Q: What does HISS give for a (11-20) slab of ordered Cd0.4Hg0.6S0.4Te0.6 [No. 160] (d_slab = 8.8 Å)?
A: The computed minimum direct energy gap is 1.902 eV.

Task: estimate the HSEsol+SOC result for a sheet of Hf2 S3 Se3 Zr1 [No. 157] (N = 2 layers).
Answer: computed minimum direct energy gap 2.015 eV and hole effective mass (harmonic mean over directions) 0.202 m0

Q: What does hybrid DFT (HSE06) give for a (001) film of As1 Ca1 Li1 (thickness ≈ 8 Å, Ba substituted for the outermost Ca)?
A: The computed minimum direct energy gap is 0.778 eV.

Q: What does HISS+SOC give for a (10-11) slab of Li2 Na2 Pb1 Sb2 [No. 166] (d_slab = 8.4 Å)?
A: The computed minimum direct energy gap is 0.832 eV.

Task: estimate the DFT-LDA result for As1 Ir1 Te1 [No. 14] (remark: doubtful: the gap is so narrow that the bands may be crossed or inverted).
Answer: computed minimum direct energy gap 0.563 eV

Task: estimate the hybrid DFT (HSE06) result for a (110) film of Cs2Ga2As2O (about 8 Å thick (on the ordered crystal's own axes), with Rb for the outermost Cs).
Answer: computed minimum direct energy gap 2.024 eV

Task: estimate the DFT (r2SCAN) result for a (11-20) slab of ordered Hg0.4Zn0.6Se0.4Te0.6 [No. 160] (d_slab = 8.6 Å).
Answer: computed minimum direct energy gap 1.371 eV

Task: estimate the DFT (r2SCAN) result for a (1 1 0) slab of ordered LaP0.5As0.5 [No. 123] (d_slab = 6.0 Å).
Answer: computed minimum direct energy gap 0.383 eV

Q: What does DFT (r2SCAN) give for a (1 0 0) slab of Cu1 O1 P1 Th1 [No. 129] (d_slab = 3.9 Å) (remark: doubtful: the gap is so narrow that the bands may be crossed or inverted)?
A: The computed minimum direct energy gap is 0.124 eV.

Q: What does HISS give for a (11-20) slab of ordered Cs0.5Rb0.5CdP [No. 164] (d_slab = 11.0 Å)?
A: The computed minimum direct energy gap is 1.640 eV.

Task: estimate the PBEsol+D3 result for a (010) film of ordered GaP0.5As0.5 (approximately 14 Å in thickness, {11-20}-oriented in the parent hexagonal frame, antimony in place of the outermost arsenic).
Answer: computed minimum direct energy gap 0.814 eV

Q: What does DFT (PBEsol) give for a sheet of calcium iodide [No. 166] (N = 2 layers)?
A: The computed minimum direct energy gap is 4.219 eV.

Task: estimate the hybrid DFT (HSE06) result for a (1 0 0) slab of Ag2 Hg1 I2 S1 [No. 36] (d_slab = 20.3 Å).
Answer: computed minimum direct energy gap 2.457 eV

Q: What does optPBE-vdW give for the (100) surface of Cd4ZnSeTe4 [I-4m2] (6.7 Å film)?
A: The computed minimum direct energy gap is 1.196 eV.

Q: What does HSEsol give for a sheet of Mg1 O4 Sn3 [No. 12] (1-layer slab)?
A: The computed minimum direct energy gap is 3.106 eV.

Q: What does DFT (PBEsol) give for the (100) surface of Mg3S2Se [Immm] (9.3 Å film)?
A: The computed minimum direct energy gap is 1.187 eV.

Task: estimate the HSE03 result for Mg2Cd3S4Se [Imm2].
Answer: computed minimum direct energy gap 2.423 eV

Q: What does hybrid DFT (HSE06) give for scheelite-type potassium pertechnetate?
A: The computed minimum direct energy gap is 4.771 eV.

Task: estimate the HSE12s result for a (0 1 0) slab of Ba1 In1 O5 Ta1 [No. 15] (d_slab = 9.7 Å).
Answer: computed minimum direct energy gap 2.756 eV

Q: What does GW (G₀W₀@PBEsol) give for a sheet of ilmenite-type SnTiO3 [No. 148] (N = 2 layers)?
A: The computed minimum direct energy gap is 3.817 eV.

Task: estimate the r²SCAN+D3(BJ) result for a sheet of TaSe2H [R3m] (3 layers).
Answer: computed minimum direct energy gap 2.340 eV

Q: What does r²SCAN+SOC give for a (11-20) slab of Cd2 Hg1 S1 Se2 [No. 156] (d_slab = 4.3 Å)?
A: The computed minimum direct energy gap is 1.992 eV.

Q: What does hybrid DFT (HSE06) give for the (010) surface of Ag2TeS2Se [Cmc21] (4.2 Å film)?
A: The computed minimum direct energy gap is 2.494 eV.

Q: What does hybrid DFT (HSE06) give for a (1 1 0) slab of Cd1 N2 Si1 [No. 122] (d_slab = 10.1 Å)?
A: The computed minimum direct energy gap is 2.732 eV.

Q: What does hybrid DFT (HSE06) give for Cs2UO4 [I4/mmm]?
A: The computed minimum direct energy gap is 3.885 eV.

Q: What does hybrid DFT (HSE06) give for a (1 0 0) slab of lanthanum diselenide [No. 71] (d_slab = 4.3 Å)?
A: The computed minimum direct energy gap is 2.619 eV.

Q: What does DFT (PBEsol) give for the (010) surface of K2S2O5 [P21/m] (6.1 Å film)?
A: The computed minimum direct energy gap is 3.364 eV.

Q: What does HISS give for a (0 1 0) slab of Cu2 Ge1 Hg1 S3 Se1 [No. 8] (d_slab = 3.9 Å)?
A: The computed minimum direct energy gap is 2.866 eV.

Q: What does hybrid DFT (HSE06) give for Ti2GeO6 [C2/c]?
A: The computed minimum direct energy gap is 5.572 eV.

Task: estimate the HISS+SOC result for the (11-20) surface of Cd2Zn2Se3Te [R3m] (6.3 Å film).
Answer: computed minimum direct energy gap 2.598 eV

Q: What does HISS+SOC give for the (11-20) surface of BaCu2Se2 [P-3m1] (4.2 Å film)?
A: The computed minimum direct energy gap is 2.352 eV.
Experimentally, bulk BaCu2Se2 (Pnma) has a band gap of 1.63 eV (diffuse reflectance).

Task: estimate the hybrid DFT (HSE06) result for a (0 1 0) slab of Cd2 Hg1 Te3 [No. 9] (d_slab = 6.9 Å).
Answer: computed minimum direct energy gap 1.950 eV